{"compound": "bixbyite lutetium oxide", "experimental value": "band gap = 5.8 eV (cubic), band gap = 5.5 eV (optical edge), density = 9.42 g/cm³ (bcc)", "method": "DFT-HSE06", "calculated smallest valence-to-conduction band separation at the same k-point [eV]": 5.32, "calculated band gap including spin-orbit coupling [eV]": 5.28, "ρ [g/cc]": 9.42, "decomposition energy (negative if stable) [meV per atom]": -650}
{"compound": "rhombohedral titanium disulfide", "space_group": "R3m", "method": "r²SCAN+rVV10", "calculated smallest valence-to-conduction band separation at the same k-point [eV]": 0.97}
{"compound": "tetragonal ordered Mg0.5Hg0.5SiP2", "space_group": "I-4", "method": "DFT-HSE06", "calculated smallest valence-to-conduction band separation at the same k-point [eV]": 2.21, "calculated band gap including spin-orbit coupling [eV]": 2.19}
{"compound": "Cu2GeTeS2", "space_group": "Imm2", "method": "DFT-HSE06", "calculated smallest valence-to-conduction band separation at the same k-point [eV]": 1.27, "calculated band gap including spin-orbit coupling [eV]": 1.00}
{"compound": "monoclinic ordered Sb2Te1.5Se1.5", "space_group": "Cm", "experimental value": "Sb2Te1.5Se1.5 (alloy): optical gap = 0.09 eV (optical properties)", "method": "DFT-HSE06", "calculated smallest valence-to-conduction band separation at the same k-point [eV]": 0.31, "calculated band gap including spin-orbit coupling [eV]": 0.00}
{"compound": "monoclinic BeHg2Te3", "space_group": "Cc", "method": "r²SCAN+rVV10", "calculated smallest valence-to-conduction band separation at the same k-point [eV]": 0.75}
{"compound": "monoclinic HgPb2O2I2", "space_group": "C2/m", "method": "DFT-HSE06", "calculated smallest valence-to-conduction band separation at the same k-point [eV]": 2.87}
{"compound": "cubic strontium aluminum niobate", "space_group": "Fm-3m", "method": "DFT-HSE06", "calculated smallest valence-to-conduction band separation at the same k-point [eV]": 4.52}
{"compound": "monoclinic CdSb2S4", "space_group": "C2/m", "method": "DFT-HSE06", "calculated smallest valence-to-conduction band separation at the same k-point [eV]": 2.10}
{"compound": "tetragonal SnCdCs2O4", "space_group": "I-4", "method": "DFT-HSE06", "calculated smallest valence-to-conduction band separation at the same k-point [eV]": 3.41}
{"compound": "trigonal Mg2SrSb2", "space_group": "P-3m1", "method": "DFT-HSE06", "calculated smallest valence-to-conduction band separation at the same k-point [eV]": 2.18, "calculated band gap including spin-orbit coupling [eV]": 1.28}
{"compound": "cubic Pa3LiO8", "space_group": "Pm-3m", "method": "DFT-HSE06", "calculated smallest valence-to-conduction band separation at the same k-point [eV]": 4.35, "ρ [g/cc]": 9.27, "decomposition energy (negative if stable) [meV per atom]": -28}
{"compound": "monoclinic AlBaBO4", "space_group": "C2", "method": "DFT-HSE06", "calculated smallest valence-to-conduction band separation at the same k-point [eV]": 5.86}
{"compound": "orthorhombic MnMg4O5", "space_group": "Immm", "method": "DFT-HSE06", "calculated smallest valence-to-conduction band separation at the same k-point [eV]": 4.22, "ρ [g/cc]": 4.01, "decomposition energy (negative if stable) [meV per atom]": 20}
{"compound": "tetragonal CuAg3S2", "space_group": "I41/a", "experimental value": "CuAg3S2 (I41/amd): optical gap = 1.05 eV (at room temperature, by diffuse reflectance, on a powder); CuAg3S2 (jalpaite, I41/amd): density = 6.82 g/cm³; CuAg3S2 (tetragonal, I41/amd): band gap = 1.05 eV (298 K, direct, approximate value)", "method": "r²SCANh", "calculated smallest valence-to-conduction band separation at the same k-point [eV]": 1.93, "calculated band gap including spin-orbit coupling [eV]": 1.91, "ρ [g/cc]": 6.47, "decomposition energy (negative if stable) [meV per atom]": 5}
{"compound": "Ca2HgSe3", "space_group": "Cc", "method": "DFT-HSE06", "calculated smallest valence-to-conduction band separation at the same k-point [eV]": 2.60, "calculated band gap including spin-orbit coupling [eV]": 2.48}
{"compound": "Y2ScN3", "space_group": "P-3m1", "method": "DFT-HSE06", "calculated smallest valence-to-conduction band separation at the same k-point [eV]": 1.63, "calculated band gap including spin-orbit coupling [eV]": 0.97, "ρ [g/cc]": 5.45, "decomposition energy (negative if stable) [meV per atom]": 52}
{"compound": "K2Hg3Ge2S8", "space_group": "Aea2", "method": "DFT-HSE06", "calculated smallest valence-to-conduction band separation at the same k-point [eV]": 3.15}
{"compound": "rhombohedral AlZn3AsS3", "space_group": "R3m", "method": "DFT-HSE06", "calculated smallest valence-to-conduction band separation at the same k-point [eV]": 2.18, "calculated band gap including spin-orbit coupling [eV]": 2.08}
{"compound": "monoclinic Sm3OSF5", "space_group": "Pm", "method": "DFT-HSE06", "remark": "4f levels left out", "calculated smallest valence-to-conduction band separation at the same k-point [eV]": 4.70}
{"compound": "Na4IrO4", "space_group": "I4/m", "method": "DFT-HSE06", "calculated smallest valence-to-conduction band separation at the same k-point [eV]": 2.42}
{"compound": "cubic pyrochlore cadmium pyroniobate", "experimental value": "density = 6.28 g/cm³ (cubic, 298 K)", "method": "DFT-HSE06", "calculated smallest valence-to-conduction band separation at the same k-point [eV]": 4.09, "calculated band gap including spin-orbit coupling [eV]": 3.59, "ρ [g/cc]": 6.22, "decomposition energy (negative if stable) [meV per atom]": 13}
{"compound": "tetragonal SnZnTl2Te4", "space_group": "I-42m", "method": "DFT-HSE06", "calculated smallest valence-to-conduction band separation at the same k-point [eV]": 1.04, "calculated band gap including spin-orbit coupling [eV]": 0.84, "ρ [g/cc]": 6.99, "decomposition energy (negative if stable) [meV per atom]": -4}
{"compound": "SrAlSiN3", "space_group": "P21", "method": "DFT-HSE06", "calculated smallest valence-to-conduction band separation at the same k-point [eV]": 4.76}
{"compound": "orthorhombic tin telluride", "space_group": "Pnma", "experimental value": "SnTe (Fm-3m): band gap = 0.18 eV; SnTe (rock salt): band gap = 0.18 eV (300 K, direct)", "method": "DFT-HSE06", "calculated smallest valence-to-conduction band separation at the same k-point [eV]": 0.72, "calculated band gap including spin-orbit coupling [eV]": 0.22}
{"compound": "AgCuZnSnTe4", "space_group": "I-4", "method": "DFT-HSE06", "calculated smallest valence-to-conduction band separation at the same k-point [eV]": 0.63, "calculated band gap including spin-orbit coupling [eV]": 0.38}
{"compound": "orthorhombic ordered ZnTe0.25Se0.75", "space_group": "Pmm2", "method": "HSE06+D3", "calculated smallest valence-to-conduction band separation at the same k-point [eV]": 2.08, "calculated band gap including spin-orbit coupling [eV]": 1.95, "ρ [g/cc]": 5.54, "decomposition energy (negative if stable) [meV per atom]": 15}
{"compound": "Ca2MgSi2O7", "space_group": "P-421m", "experimental value": "density = 2.94 g/cm³ (akermanite, mineral specific gravity)", "method": "DFT-HSE06", "calculated smallest valence-to-conduction band separation at the same k-point [eV]": 6.75, "ρ [g/cc]": 2.95, "decomposition energy (negative if stable) [meV per atom]": 23}
{"compound": "tetragonal HgAc2S4", "space_group": "I-42d", "method": "DFT-HSE06", "calculated smallest valence-to-conduction band separation at the same k-point [eV]": 2.40, "calculated band gap including spin-orbit coupling [eV]": 2.40}
{"compound": "triclinic CaBi6O20P4", "space_group": "P-1", "method": "DFT-HSE06", "calculated smallest valence-to-conduction band separation at the same k-point [eV]": 5.03}
{"compound": "Rb2CaF4", "space_group": "I4/mmm", "method": "DFT-HSE06", "calculated smallest valence-to-conduction band separation at the same k-point [eV]": 8.17}
{"compound": "monoclinic V3ScO9", "space_group": "P21/m", "method": "DFT-HSE06", "calculated smallest valence-to-conduction band separation at the same k-point [eV]": 4.17, "ρ [g/cc]": 3.80, "decomposition energy (negative if stable) [meV per atom]": 103}